Calculated properties

According to HSE06, orthorhombic Cs2TiO3 [No. 64] has a computed Eg^dir of 5.64 eV.
According to HSE06, cubic NaTl2ScCl6 [No. 225] has a computed Eg^dir of 5.34 eV.
In experiments on NaSbO3 (brizziite, R-3), the density is 4.82 g/cm³ (specific gravity). In experiments on NaSbO3 (ilmenite, R-3), the band gap is 3.6 eV. According to HSE06, cubic NaSbO3 [No. 221] has a computed Eg^dir of 2.69 eV, a mass density of 5.42 g/cm³ and a formation energy ΔEcp relative to the most competing phases of 138 meV per atom.
At the HSE06 level, tetragonal Ag2SiP2 [No. 122] shows a computed Eg^dir of 0.63 eV.
As measured, In2Ge2O7 (C2/m) has a band gap of 4.43 eV. At the HSE06 level, thortveitite-type In2Ge2O7 [C2/m] shows a computed Eg^dir of 3.89 eV, a mass density of 5.67 g/cm³ and a formation energy ΔEcp relative to the most competing phases of -27 meV per atom.
At the HSE06 level, rhombohedral LiNpO4 [No. 166] shows a computed Eg^dir of 2.99 eV.
At the HSE06 level, rhombohedral KNa2Cu3Sb2 [No. 166] shows a computed Eg^dir of 1.12 eV.
At the HSE06 level, orthorhombic AgCu2PSe3S [No. 31] shows a computed Eg^dir of 1.72 eV.
At the HSE06 level, orthorhombic Sn3O4 [No. 56] shows a computed Eg^dir of 2.74 eV.
According to HSE06, tetragonal GaAsCl8 [No. 81] has a computed Eg^dir of 2.73 eV.
At the HSE06 level, rhombohedral Cs2CaTa2O7 [No. 166] shows a computed Eg^dir of 5.37 eV, a mass density of 4.67 g/cm³ and a formation energy ΔEcp relative to the most competing phases of 86 meV per atom.
According to HSE06, AlS [P63/mmc] has a computed Eg^dir of 3.17 eV.
According to HSE06, rhombohedral Nd4Ti3O12 [No. 148] (remark: 4f levels left out) has a computed Eg^dir of 4.57 eV.
At the HSE06 level, monoclinic Cs3Na2TaO5 [No. 15] shows a computed Eg^dir of 4.26 eV and a computed Eg (with SOC) of 4.19 eV.
According to HSE06, rhombohedral Cs2TiGe3O9 [No. 155] has a computed Eg^dir of 5.22 eV.
According to HSE06, Ruddlesden-Popper Ba2SnO4 has a computed Eg^dir of 4.72 eV and a computed Eg (with SOC) of 4.37 eV.
As measured, MgNb2O6 (Pbcn) has an optical gap of 4.2 eV (single crystal, 15 K, optical absorption edge). According to HSE06, rhombohedral MgNb2O6 [No. 146] has a computed Eg^dir of 4.95 eV.
According to HSE06, monoclinic RbCu3S2 [No. 12] has a computed Eg^dir of 1.61 eV.
At the HSE06 level, cubic Rb2PbCl6 [No. 225] shows a computed Eg^dir of 2.29 eV.
According to r²SCAN, orthorhombic Cu2ZrSeS2 [No. 51] has a computed Eg^dir of 0.24 eV.
According to HSE06, Na2PtH6 [Fm-3m] has a computed Eg^dir of 5.45 eV.
At the HSE06 level, monoclinic CsCuTeO3 [No. 11] shows a computed Eg^dir of 3.67 eV.
At the HSE06 level, orthorhombic Hg2GeO4 [No. 70] shows a computed Eg^dir of 2.55 eV.
According to HSE06, Na2ZnBr4 [Pnma] has a computed Eg^dir of 5.13 eV.